Calculated properties

Crystal & Space group & Case & Method & Result & lab value \\
\hline
Nb & - & (110) plane strained biaxially by -1.6% & rev-vdW-DF2 & volume 17.9 Å³ per atom & unstrained Nb (Im-3m): volume = 18.07 Å³/atom (diffraction) \\
cubic VPd7 & Fm-3m & - & DFT-HSE06 & computed band gap 0.00 eV & - \\
rhombohedral C3H12AlN & R3m & at 2 GPa & rVV10 & computed smallest direct gap 5.391 eV & - \\
tetragonal EuAgSF & P4/nmm & - & DFT-r2SCAN & magnetic moment 1.74 μB per atom & - \\
orthorhombic Cu2SnSiP4 & Ama2 & - & DFT-r2SCAN & energy relative to the I-4 order 9.786 meV/atom & - \\
β-SnSe & Cmcm & - & M06-SX & computed smallest direct gap 0.924 eV & SnSe (orthorhombic layered, Pnma): smallest direct gap = 1.06 eV (single crystal, 300 K, spectroscopic ellipsometry) \\
tetragonal Ti4CoZn3 & P4/mmm & - & PET-OMat-S (machine-learned potential) & lowest optical phonon at the zone centre (negative if imaginary) 70.70 cm⁻¹ & - \\
tetragonal AuCuSb2O2Se2 & P-4m2 & - & DFT-r2SCAN & density 8.381 g/cm³; mean distance to the nearest neighbour 2.473 Å; lattice constant a 3.814 Å; lattice constant c 9.450 Å; mean distance from the Sb site to its 4 nearest neighbours 2.263 Å & - \\
tetragonal W2Ru & I4/mmm & - & PBEsol+DMFT & largest lasting moment of a d shell in the paramagnet 0.174 μB; largest instantaneous moment of a d shell 1.554 μB; mass enhancement of the quasiparticles 1.110 & - \\
orthorhombic TcPt3O6 & Cmmm & (010) plane strained biaxially by +1.5% & DFT-HSE06 & volume 11.3 Å³ per atom & - \\
triclinic C23H6F10O2S2 & P-1 & at 1 GPa & rVV10 & computed smallest direct gap 1.235 eV & - \\
tetragonal TiCo4Al3 & I4/mmm & at 6 GPa & DFT-r2SCAN & density of states within about 0.2 eV of the Fermi level 0.468 states/eV per atom; spin polarisation near the Fermi level 70.44 %; largest spin moment on one atom 0.496 μB & - \\
trigonal In5Ga2BN8 & P3m1 & - & GFN1-xTB (tight binding) & volume 14.7 Å³ per atom & - \\
Y3NiLiCuAl3 & P-62c & +2.4% biaxial strain in the (0001) plane & DFT-r2SCAN & density of states within about 0.4 eV of the Fermi level 0.740 states/eV per atom; energy relative to the unstrained cell 6.105 meV/atom; mean in-plane stress, positive in tension 1.241 GPa & - \\
triclinic C3H5NTe2 & P-1 & at 1 GPa & HSE06+D3 & volume 14.0 Å³ per atom & - \\
monoclinic Zn2Si2Bi3Sb & C2 & - & DFT-r2SCAN & volume 29.7 Å³ per atom & - \\